Relaxed structures from a DFT study of Na on Si's site in GeSi (F-43m)

They can include metastable forms and reference structures, such as a clean host or a free molecule. Learned potentials proposed many of the starting structures, and made any amorphous part.

A periodic cell (Ge27NaSi26, charge +1), relaxed in DD-RSH-CAM:
54
Lattice="-8.3202 0 8.3202 0 8.3202 8.3202 -8.3202 8.3202 0" pbc="T T T"
Ge -8.191 8.282 0.121
Ge -2.84 5.616 2.777
Ge -0.384 3.075 3.196
Si -4.179 4.168 4.137
Si -6.914 6.987 4.062
Si -9.753 9.579 4.233
Ge -2.767 2.822 5.548
Ge -5.543 5.613 5.477
Ge -5.504 10.999 5.543
Ge -8.275 8.25 5.58
Ge -8.325 13.902 5.592
Si -6.931 4.18 6.854
Si -9.697 6.873 6.942
Si -4.142 6.93 6.917
Si -12.401 9.579 6.885
Si -6.924 9.683 6.946
Si -9.669 12.471 6.966
Ge -5.125 3.074 7.931
Ge -8.288 5.508 8.35
Ge -5.53 8.287 8.319
Ge -2.744 11.008 8.313
Ge -8.297 11.06 8.34
Ge -5.504 13.81 8.324
Ge -11.046 13.9 8.309
Ge -11.057 8.251 8.365
Na -15.466 10.648 9.492
Si -9.781 4.178 9.704
Si -6.923 6.925 9.712
Si -12.577 6.989 9.721
Si -9.689 9.683 9.714
Si -4.159 9.683 9.714
Si -6.923 12.47 9.713
Si -9.643 15.237 9.743
Si -12.399 12.469 9.753
Ge -14.115 8.45 10.847
Ge -8.317 8.286 11.107
Ge -11.095 10.997 11.133
Ge -5.546 11.064 11.089
Ge -13.88 13.831 11.078
Ge -8.312 13.809 11.134
Ge -11.113 16.58 11.076
Si -12.581 9.57 12.377
Si -9.719 6.931 12.497
Si -6.921 9.682 12.477
Si -9.698 12.412 12.495
Si -12.466 15.187 12.49
Si -15.206 12.473 12.563
Ge -13.879 16.58 13.843
Ge -11.107 8.342 13.851
Ge -8.321 11.009 13.891
Ge -11.079 13.794 13.878
Si -9.638 9.58 15.317
Si -12.461 12.413 15.259
Si -15.215 15.237 15.313

A periodic cell (Ge27NaSi26, net moment 1 μB), relaxed in DD-RSH-CAM:
54
Lattice="-8.3202 0 8.3202 0 8.3202 8.3202 -8.3202 8.3202 0" pbc="T T T"
Ge -5.515 5.514 0.001
Ge -8.315 5.513 2.802
Ge -0.402 3.044 3.204
Si -6.896 7.005 4.047
Si -4.178 4.171 4.138
Si -9.757 9.555 4.227
Ge -2.769 2.807 5.546
Ge -5.559 5.617 5.472
Ge -5.503 10.996 5.533
Ge -8.275 8.238 5.578
Si -6.92 4.167 6.845
Si -9.694 6.857 6.944
Si -4.136 6.922 6.911
Si -12.406 9.556 6.882
Si -6.924 9.681 6.943
Si -9.676 12.479 6.961
Ge -5.116 3.042 7.916
Ge -8.29 5.482 8.347
Ge -5.532 8.276 8.316
Ge -2.739 11.001 8.304
Ge -8.302 11.062 8.335
Ge -11.036 13.912 8.329
Ge -11.058 8.238 8.365
Ge -16.44 8.388 8.513
Na -15.428 10.731 9.532
Si -9.791 4.168 9.714
Si -6.924 6.907 9.713
Si -12.592 7.008 9.74
Si -9.693 9.682 9.714
Si -4.159 9.679 9.711
Si -12.387 12.467 9.729
Si -6.925 12.477 9.711
Si -9.62 15.271 9.704
Ge -14.138 8.512 10.824
Ge -11.165 5.619 11.08
Ge -8.319 8.277 11.106
Ge -11.103 10.996 11.136
Ge -5.547 11.065 11.089
Ge -13.882 13.795 11.076
Ge -11.116 16.561 11.068
Si -12.577 9.547 12.38
Si -9.724 6.922 12.502
Si -6.923 9.679 12.479
Si -9.688 12.412 12.485
Si -12.476 15.169 12.479
Si -15.231 12.468 12.573
Ge -13.885 16.561 13.842
Ge -11.1 8.35 13.856
Ge -8.331 11.001 13.898
Ge -11.082 13.781 13.875
Ge -16.626 13.912 13.922
Si -9.624 9.55 15.332
Si -12.473 12.412 15.268
Si -15.253 15.271 15.335

A periodic cell (Ge27NaSi26, charge -1), relaxed in DD-RSH-CAM:
54
Lattice="-8.3202 0 8.3202 0 8.3202 8.3202 -8.3202 8.3202 0" pbc="T T T"
Ge -8.356 5.58 2.776
Ge -0.275 2.804 3.019
Si -6.961 7.093 4.03
Si -4.227 4.228 4.133
Si -9.859 9.66 4.28
Ge -5.624 5.704 5.427
Ge -5.551 11.039 5.508
Ge -8.358 8.3 5.572
Ge -2.932 2.886 5.671
Si -6.932 4.214 6.791
Si -9.706 6.857 6.947
Si -4.164 6.959 6.897
Si -12.513 9.477 6.939
Si -6.965 9.715 6.93
Si -9.722 12.547 6.97
Ge -4.918 3.246 7.66
Ge -8.306 5.468 8.341
Ge -5.565 8.313 8.304
Ge -2.763 11.037 8.292
Ge -8.34 11.108 8.318
Ge -2.688 5.715 8.361
Ge -11.074 8.223 8.374
Ge -16.386 8.555 8.545
Na -15.047 10.838 9.465
Si -9.763 4.135 9.726
Si -6.95 6.924 9.693
Si -9.717 9.707 9.696
Si -4.19 9.715 9.702
Si -12.365 12.541 9.674
Si -6.962 12.52 9.701
Si -9.608 15.421 9.704
Si -12.598 6.991 9.761
Ge -14.133 8.552 10.812
Ge -5.6 5.468 11.05
Ge -11.143 5.593 11.06
Ge -8.346 8.295 11.09
Ge -2.832 8.302 11.099
Ge -11.13 11.039 11.103
Ge -5.578 11.106 11.078
Si -12.588 9.588 12.377
Si -12.523 15.175 12.449
Si -9.754 6.944 12.493
Si -6.949 9.705 12.462
Si -15.309 12.456 12.509
Si -9.716 12.456 12.464
Ge -5.627 8.22 13.82
Ge -8.328 5.591 13.888
Ge -11.121 8.392 13.855
Ge -8.357 11.035 13.875
Ge -11.118 13.813 13.863
Si -9.638 9.584 15.325
Si -12.508 12.434 15.252
Si -15.34 15.306 15.335
Ge -13.877 13.875 16.619

A periodic cell (Ge27NaSi26, charge -2, net moment 1 μB), relaxed in DD-RSH-CAM:
54
Lattice="-8.3202 0 8.3202 0 8.3202 8.3202 -8.3202 8.3202 0" pbc="T T T"
Ge -2.823 5.527 2.774
Ge -8.367 11.017 2.829
Si -6.93 7.018 4.074
Si -4.192 4.156 4.193
Si -9.726 9.659 4.18
Ge -5.62 5.62 5.48
Ge -5.549 11.019 5.53
Ge -8.337 8.268 5.563
Ge -2.798 8.33 5.566
Ge -11.137 11.047 5.584
Ge -8.329 13.841 5.602
Si -6.975 4.199 6.876
Si -4.168 6.909 6.936
Si -6.958 9.68 6.948
Si -9.715 6.875 6.964
Si -12.508 9.571 6.958
Si -9.754 12.475 6.968
Ge -4.803 3.464 7.583
Ge -5.561 8.285 8.334
Ge -2.749 11.016 8.326
Ge -8.343 11.072 8.334
Ge -5.55 13.843 8.327
Ge -8.347 5.478 8.373
Ge -11.113 8.23 8.374
Ge -11.029 13.951 8.396
Ge -16.421 8.472 8.544
Na -14.794 10.568 9.249
Si -6.953 6.902 9.73
Si -9.729 9.678 9.718
Si -4.173 9.679 9.73
Si -6.95 12.469 9.722
Si -9.617 15.345 9.708
Si -9.734 4.103 9.767
Si -12.57 6.945 9.792
Si -12.419 12.529 9.755
Ge -14.096 8.471 10.883
Ge -8.35 8.278 11.124
Ge -11.138 11.021 11.13
Ge -5.561 11.069 11.113
Ge -13.918 13.802 11.131
Ge -8.343 13.851 11.119
Ge -11.109 16.59 11.113
Si -12.569 9.558 12.422
Si -9.744 6.892 12.517
Si -6.941 9.673 12.504
Si -15.312 12.425 12.517
Si -9.713 12.424 12.495
Si -12.505 15.195 12.496
Ge -8.351 11.013 13.918
Ge -11.11 13.8 13.889
Ge -13.922 16.543 13.891
Si -9.648 9.552 15.343
Si -12.497 12.406 15.277
Si -15.338 15.256 15.342

A periodic cell (Ge27NaSi26, charge -3), relaxed in DD-RSH-CAM:
54
Lattice="-8.3202 0 8.3202 0 8.3202 8.3202 -8.3202 8.3202 0" pbc="T T T"
Ge -0.788 3.553 3.57
Si -4.109 4.144 4.137
Si -6.837 6.932 4.073
Si -9.732 9.617 4.172
Ge -5.551 5.499 5.49
Ge -8.279 8.232 5.504
Ge -8.287 2.708 5.591
Ge -11.138 10.992 5.579
Si -6.807 4.076 6.945
Si -9.677 6.885 6.923
Si -4.117 6.878 6.882
Si -6.924 9.67 6.899
Si -9.683 12.457 6.86
Si -12.559 9.705 7.009
Ge -8.248 5.474 8.266
Ge -11.099 8.272 8.294
Ge -5.511 8.27 8.279
Ge -8.313 11.065 8.288
Ge -11.036 13.812 8.302
Ge -16.426 8.411 8.521
Ge -13.997 10.917 8.482
Si -12.466 12.407 9.592
Si -9.634 15.231 9.613
Si -9.724 4.196 9.65
Si -6.908 6.9 9.686
Si -12.561 7.001 9.714
Si -9.7 9.673 9.678
Si -4.131 9.666 9.696
Si -6.918 12.457 9.689
Na -15.914 10.396 10.299
Ge -14.081 8.453 10.854
Ge -11.141 5.601 11.015
Ge -13.797 13.801 11.021
Ge -11.057 16.543 11.046
Ge -8.305 8.288 11.081
Ge -11.118 11.034 11.072
Ge -5.521 11.062 11.085
Ge -8.314 13.834 11.093
Si -12.534 9.56 12.372
Si -9.702 6.912 12.472
Si -6.904 9.671 12.478
Si -9.678 12.393 12.469
Si -15.19 12.51 12.479
Si -12.464 15.203 12.457
Ge -11.076 8.34 13.841
Ge -13.835 11.018 13.802
Ge -11.069 13.799 13.85
Ge -16.561 13.909 13.894
Ge -13.841 16.59 13.878
Si -12.463 12.408 15.241
Si -9.605 9.551 15.308
Si -15.263 15.308 15.319
Ge -11.027 11.013 16.611
Ge -13.84 13.836 16.613

A periodic cell (Ge27NaSi26, charge -1, net moment 2 μB), relaxed in DD-RSH-CAM:
54
Lattice="-8.3202 0 8.3202 0 8.3202 8.3202 -8.3202 8.3202 0" pbc="T T T"
Ge -2.855 5.59 2.757
Ge -0.179 2.873 2.925
Si -6.936 7.027 4.059
Si -4.197 4.179 4.162
Si -9.747 9.648 4.17
Ge -2.786 2.756 5.52
Ge -5.604 5.635 5.469
Ge -5.553 11.052 5.519
Ge -0.022 5.584 5.595
Ge -8.33 8.289 5.55
Si -7.001 4.237 6.846
Si -9.737 6.916 6.939
Si -4.179 6.948 6.913
Si -12.466 9.635 6.887
Si -6.966 9.716 6.926
Si -9.748 12.494 6.936
Ge -4.973 3.363 7.718
Ge -2.738 5.633 8.338
Ge -5.566 8.325 8.307
Ge -8.345 11.106 8.314
Ge -2.77 11.053 8.301
Ge -8.353 5.535 8.351
Ge -11.119 8.286 8.355
Ge -16.474 8.467 8.503
Na -14.999 10.623 9.395
Si -9.782 4.174 9.722
Si -6.958 6.952 9.702
Si -9.727 9.716 9.697
Si -4.184 9.716 9.706
Si -6.959 12.506 9.699
Si -9.645 15.341 9.684
Si -12.587 6.997 9.752
Si -12.428 12.553 9.751
Ge -14.097 8.483 10.885
Ge -5.609 5.536 11.101
Ge -8.357 8.314 11.1
Ge -2.809 8.291 11.074
Ge -11.136 11.043 11.114
Ge -5.574 11.105 11.083
Ge -8.353 13.875 11.098
Si -12.58 9.599 12.406
Si -9.751 6.933 12.491
Si -6.953 9.715 12.469
Si -15.296 12.49 12.53
Si -9.726 12.462 12.474
Si -12.514 15.235 12.482
Ge -5.611 8.285 13.861
Ge -11.123 8.36 13.859
Ge -8.365 11.043 13.884
Ge -11.12 13.836 13.866
Si -9.668 9.6 15.316
Si -12.506 12.453 15.255
Si -15.323 15.306 15.323
Ge -13.879 13.877 16.627

A periodic cell (Ge27NaSi26, charge -1), relaxed in DD-RSH-CAM with forces of up to 0.16 eV/Å left:
54
Lattice="-8.3202 0 8.3202 0 8.3202 8.3202 -8.3202 8.3202 0" pbc="T T T"
Ge -0.298 2.884 3.042
Si -6.951 7.07 4.037
Si -4.215 4.21 4.131
Si -9.823 9.654 4.247
Ge -5.613 5.681 5.428
Ge -5.546 11.039 5.51
Ge -2.886 2.856 5.629
Ge -8.345 8.3 5.564
Si -6.949 4.22 6.792
Si -9.715 6.883 6.94
Si -4.162 6.946 6.898
Si -6.958 9.713 6.93
Si -12.524 9.523 6.951
Si -9.714 12.531 6.96
Ge -4.966 3.251 7.702
Ge -8.319 5.487 8.328
Ge -5.565 8.304 8.306
Ge -2.765 11.036 8.287
Ge -8.335 11.102 8.32
Ge -2.685 5.695 8.353
Ge -11.084 8.247 8.368
Ge -16.396 8.536 8.547
Na -15.072 10.747 9.479
Si -9.776 4.155 9.705
Si -6.953 6.921 9.696
Si -9.722 9.712 9.7
Si -4.188 9.713 9.698
Si -12.367 12.547 9.685
Si -6.957 12.518 9.699
Si -9.613 15.396 9.696
Si -12.593 6.993 9.753
Ge -14.135 8.534 10.822
Ge -5.586 5.486 11.06
Ge -11.148 5.6 11.059
Ge -8.346 8.301 11.091
Ge -2.822 8.302 11.087
Ge -11.138 11.04 11.108
Ge -5.578 11.101 11.075
Ge -8.355 13.888 11.099
Si -12.59 9.58 12.379
Si -9.751 6.941 12.489
Si -6.953 9.71 12.466
Si -15.289 12.475 12.52
Si -9.724 12.457 12.47
Si -12.519 15.202 12.457
Ge -5.621 8.245 13.832
Ge -8.325 5.599 13.89
Ge -11.124 8.381 13.854
Ge -8.365 11.035 13.88
Ge -11.122 13.825 13.864
Si -9.641 9.574 15.327
Si -12.506 12.438 15.251
Si -15.333 15.307 15.33
Ge -13.874 13.877 16.617
